Simulation summary

Crystal  Symmetry  System  Method  Calculated energy band gap [eV]  experiment
Co3MoRu3Ti  No. 99  -  rSCAN  0.0  -
Ta2O5 (tantalum pentoxide)  No. 25  -1.5% [010] uniaxial strain  optB88-vdW  2.1  Ta2O5 (phase not stated): band gap = 4.0 eV (n-type)
Bi4Ti3O12 (bismuth titanate)  No. 12  biaxial ε_∥ = +1.6%, (001) plane  DFT-PBEsol  1.7  unstrained Bi4Ti3O12 (phase not stated): band gap = 3.1 eV
ferroelectric lithium tantalate  No. 161  -  DFT (LDA)  3.8  band gap = 4.7 eV
MgSiO3 (magnesium metasilicate)  No. 12  biaxial ε_∥ = +1%, (001) plane  DFT-PBEsol  4.4  unstrained MgSiO3 (enstatite, Pbca): band gap = 8.8 eV (300 K, normal-incidence specular reflectance)
W4S5Se3  Pm  -0.5% biaxial strain in the (001) plane  HSE06@PBE  1.3  -
C2MnO6  No. 14  NSP calculation  PBE+D3(BJ)  0.0  -
tetragonal strontium hafnate  No. 140  -  HSE06@PBE  5.9  SrHfO3 (cubic perovskite, Pm-3m): band gap = 6.1 eV
Ge5SnN8  Pm  -1% biaxial strain in the (100) plane  DFT-PBE  1.4  -
BaGaLaO4  No. 107  -1.5% [001] uniaxial strain  DFT-PBEsol  3.0  -
Ir3PtRu2Si3  No. 38  -  DFT-PBEsol  0.0  -
AuNi  No. 166  -  RPBE  0.0  -
InLi3SrTe4  No. 215  -  GW (G0W0@PBE)  2.1  -
ordered AlP0.25As0.75  No. 8  with the lattice vectors of Ga4PAs3  HSE03  2.0  -
O6SrTiY2  No. 155  P = 8 GPa  GLLB-SC  4.4  -
Cd3MnSeTe3  No. 38  P = 4 GPa  DFT-HSE06  1.6  -
AgBrClNa  No. 160  biaxial ε_∥ = -1.5%, (0001) plane  HSE06@PBE  3.6  -
ordered In0.4Ga0.6P0.8As0.2  No. 44  biaxial ε_∥ = +1.6%, (010) plane  DFT-r2SCAN  0.8  -
GeC (germanium carbide)  No. 156  biaxial ε_∥ = -4.5%, (0001) plane  PBEsol0  3.3  -
MgO2Sn  -  nanosheet, in-plane ε_xx = ε_yy = -2%  HSE06@PBE  2.9  -
AgCl6Li5  No. 164  -4.5% [1-100] uniaxial strain  HSE06@PBE  5.0  -
ordered Mg0.5Zn0.5Se  No. 156  +2.25% [0001] uniaxial strain  GLLB-SC  2.9  -
SbTeTh  No. 129  biaxial ε_∥ = +1%, (001) plane  r2SCAN+rVV10  0.0  -
Ga8ScTaTi4  No. 12  -3% [001] uniaxial strain  DFT (LDA)  0.0  -
CdI2-type tin diselenide  -  +2% biaxial strain parallel to (0001), zero out-of-plane strain  GW (G0W0@LDA)  0.6  unstrained SnSe2 (P-3m1): band gap = 1.23 eV (piezoreflectance and absorption)
Sc3AlN4  Cmmm  -1.6% biaxial strain in the (001) plane  DFT-PBEsol  0.0  -
Co2PdPtSi4  No. 6  -2% [010] uniaxial strain  DFT-PBEsol  0.0  -
ordered HfS1.75Se0.25  No. 160  -  TASK  1.4  -
ordered Si2.5Ge0.5Sb4  No. 6  +2% [100] uniaxial strain  SCAN  0.0  -
HfSnSe2S2  -  sheet, +0.8% uniaxial strain in its plane, at right angles to a shortest lattice vector  DFT-HSE06  0.2  -
ordered Si0.5Ge2.5N4  No. 6  -  rev-vdW-DF2  2.2  -
SnSSe  -  sheet, +2.4% uniaxial strain along a shortest lattice vector, other dimensions held  HSE06@PBE  1.6  -